DFT results

| compound | space group | case | theory | remark | result | expt. |
|---|---|---|---|---|---|---|
| NaBiS2 | #141 | - | DFT (r2SCAN) | - | calculated direct band gap 1.150 eV | NaBiS2 (alloy, Fm-3m): band gap = 1.4 eV (nanostructure, optical absorption) |
| CaHfS3 | R-3 | - | MACE-MPA-0 (machine-learned potential) | without LO-TO splitting | maximum zone-center phonon frequency (no LO-TO splitting) 329 cm-1 | - |
| InV4NiSe8 | #216 | - | hybrid DFT (HSE06) | doubtful | net magnetic moment μ 0.36 μB per atom | - |
| YWF6 | #225 | - | DFT (PBEsol) | without LO-TO splitting | maximum zone-center phonon frequency (no LO-TO splitting) 607 cm-1 | - |
| Nb7Ni | #229 | - | DFT-LDA | - | electronic density of states near the Fermi level (within about 0.2 eV) 0.912 states/eV per atom | - |
| L12 FePd3 | - | 2.5 GPa | HSEsol | - | calculated VBM–CBM gap 0.00 eV | FePd3 (Pm-3m) at ambient pressure: band gap = 0 eV (a metal, no gap) |
| Zr3NbAl2C2 | #156 | - | hybrid DFT (HSE06) | - | bulk modulus B_0 148 GPa | - |
| Bi2Te3 | R-3m | - | hybrid DFT (HSE06) | - | calculated VBM–CBM gap 0.00 eV | band gap = 0.13 eV (trigonal) |
| Al5P2As3 | I-4m2 | at 2 GPa | mBJ | - | threshold energy for strong absorption (10 per micrometer) 3.844 eV; reflectance at 589 nm 24.13 %; real refractive index (589 nm) 2.931; k at 589 nm 0.000; real refractive index (193 nm) 1.658; k at 193 nm 2.951 | - |
| TaVCo6 | #25 | - | DFT (r2SCAN) | doubtful | formation energy per atom -0.05 eV atom⁻¹ | - |
| Co3B | #121 | - | DFT (PBEsol) | - | density ρ 8.736 g/cc; average nearest-neighbour interatomic distance 2.074 Å; cell length a 8.266 Å; c lattice constant 4.176 Å; average first-shell bond length around the Co site 2.427 Å | Co3B (orthorhombic, Pnma): density = 8.13 g/cm³ (theoretical density) |
| Ti2Nb2C3 | #12 | using the W2Nb2C3 cell parameters | DFT (r2SCAN) | - | average nearest-neighbour interatomic distance 2.131 Å; average of the 5 shortest interatomic distances from the Ti site 2.163 Å | - |